* Ti$_{2}$TaW$_{5}$ in #12, ε$_{biax}$ = +4.5% in the (001) plane, all other strains zero: PET-OMAD-S (machine-learned potential) E$_{strain}$ 87.46 meV/atom, direction-averaged in-plane stress σ$_{ip}$ (positive for tension) 18.03 GPa
* Li5NBr2 in Immm, +3.38% shear strain between [010] and [100]: HSE06 mean nearest-neighbor separation 2.085 Å, smallest first-neighbour distance of bromine 2.616 Å, maximum distance from Br to its first-shell neighbors 2.752 Å
* CsRb$_{2}$Au$_{3}$Bi$_{2}$ in #166: PET-OMAD-S+D3(BJ) (machine-learned potential) C$_{44}$ 12.47 GPa, Voigt-Reuss-Hill Poisson ratio ν$_{VRH}$ 0.315, longitudinal acoustic velocity (polycrystalline average) 2.177 km s⁻¹, aggregate shear-wave velocity V$_{S}$ 1.132 km s⁻¹, Debye temperature Θ$_{D}$ from the average sound velocity 120.7 K
* InAlS$_{2}$ in #12: r2SCAN (remark: without LO-TO splitting) highest Γ-point phonon frequency 534 1/cm
* MnSb2 in I4/mcm: r2SCAN+SOC DOS near E$_{F}$ (about ±0.4 eV) 0.495 states/eV per atom, largest on-site spin moment 3.758 μB, largest absolute orbital contribution to an atom's magnetic moment 0.026 μB; vs experiment: MnSb2 (Pnnm): ordered moment 2.7 μB (for Mn, 4 K, powder neutron diffraction)
* BaAuIn$_{3}$ in #107, ε$_{biax}$ = +2% in the (110) plane, all other strains zero: PBEsol lowest optical-branch frequency at the BZ center (negative for an imaginary mode) 42.48 1/cm
* MgY$_{2}$SnO$_{6}$ in #148: PBEsol Debye temperature Θ$_{D}$ from the average sound velocity 482.4 K
* CoPd$_{3}$Ni$_{8}$ in #12: PBEsol mean atomic volume 11.6 Å^3/atom
* AuPdSb in #198: PBEsol (remark: without LO-TO splitting) highest Γ-point phonon frequency 193 1/cm
* ZrSn$_{2}$Se$_{4}$Te$_{2}$ in #156: rVV10 DOS near E$_{F}$ (about ±0.2 eV) 0.238 states/eV per atom
* Zr$_{2}$AgAl$_{2}$ in #127: PBEsol lowest optical-branch frequency at the BZ center (negative for an imaginary mode) 73.06 1/cm, phonon-induced electrical resistivity parallel to the basal plane at 300 K 65.52 μΩ·cm, ρ$_{ph}$(300 K) along c 32.79 μΩ·cm, electron-phonon coupling parameter 0.279, electronic mean free path at T = 300 K 6.493 nm
* Ba$_{2}$AlTaO$_{6}$ in #225, external pressure of 8 GPa: r2SCAN mean atomic volume 12.2 Å^3/atom
* MoAs in #129: PET-OMAD-S (machine-learned potential) lowest optical-branch frequency at the BZ center (negative for an imaginary mode) 125.7 1/cm
* Sn$_{3}$SSe$_{5}$ in #146: rVV10 mean atomic volume 26.5 Å^3/atom
* ZrTiMn4 in F-43m: PBEsol lowest optical-branch frequency at the BZ center (negative for an imaginary mode) 157.4 1/cm
* 10H-ZnS, -2.4% (0001) biaxial strain: r2SCAN (remark: without LO-TO splitting) highest Γ-point phonon frequency 354 1/cm; vs experiment: unstrained ZnS (F-43m): highest zone-centre phonon 276.9 cm⁻¹ (inelastic neutron scattering at room temperature)